Computed values

1. Mg3 S2 Se1 [P-3m1], under biaxial strain of -2% in the (11-20) plane: LDA static dielectric constant κ 13.9
2. Al1 B5 N6 [R32]: PBE+D3(BJ) computed E_g^dir 3.769 eV
3. As1 P3 Zn6 [R-3m]: PET-MAD-S 1.6 (machine-learned potential) atomic volume 18.5 Å3/atom
4. F8 Ge1 Pb1 [C2/m]: PBE+D3(BJ) minimum optical phonon frequency ω_min at the Γ point (imaginary modes negative) -277.5 cm^-1
5. As2 Ga5 P3 [Imm2], fixed In5P3As2 cell: GFN1-xTB (tight binding) polycrystalline shear modulus in the Voigt-Reuss-Hill approximation 25.88 GPa, VRH-averaged elastic modulus E 59.24 GPa, ν_VRH 0.144, isotropic aggregate V_P 4.147 km/s, S-wave velocity of the polycrystalline material 2.674 km/s, Debye temperature from elastic constants 290.8 K
6. In2S3 [R-3m], +1.5% biaxial strain in the (0001) plane, other dimensions held: r2SCAN+rVV10 (remark: without LO-TO splitting) top zone-centre optical mode 286 cm^-1 [measured: unstrained In2S3 (beta, I41/amd): highest zone-centre phonon = 368 cm⁻¹ (300 K, Raman)]
7. Be1 Pb3 S3 Se1 [R3m]: PBEsol direction-averaged hole mass m_h (harmonic mean) 0.576 m_e
8. FePI [Pmn21], +2% uniaxial strain along [010], other dimensions held: HSE06 computed VBM–CBM gap 1.18 eV
9. Co2 Mo1 [P6_3/mmc]: PBEsol atomic volume 11.6 Å3/atom
10. C1 Nb1 Ta1 [P3m1], P3m1 ordering, 17% unlike pairs: PBE computed VBM–CBM gap 0.00 eV
11. Sb2 Te3, nanosheet, biaxial strain ε_∥ = +6%: PBEsol average nearest-neighbor distance 3.065 angstrom, vertical height h between the lowest and highest atoms 6.892 angstrom, shortest Sb nearest-neighbour distance 3.036 angstrom, distance from antimony to the furthest atom in its first coordination sphere 3.181 angstrom
12. Li2 Nb1 O6 Ta1 [P4/mmm]: HSE06 computed VBM–CBM gap 2.94 eV
13. fluorite-type LuH2: PBE atomic volume 10.5 Å3/atom [measured: volume = 10.62 Å³/atom (diffraction)]
14. Ag5HgSbO6 [P-31c], -3.6% biaxial strain in the (11-20) plane, other dimensions held: PBE strain-induced change in total energy 32.12 meV atom⁻¹, mean in-plane stress σ_∥ (positive = tensile) -9.949 GPa
15. Al6P2As3Sb [Cm]: PBE average electron effective mass 0.18 m_e
16. F4 K1 Mn1 Na1 [I4mm]: PBEsol direction-averaged hole mass m_h (harmonic mean) 1.154 m_e, highest spin moment of any atom 4.439 Bohr magnetons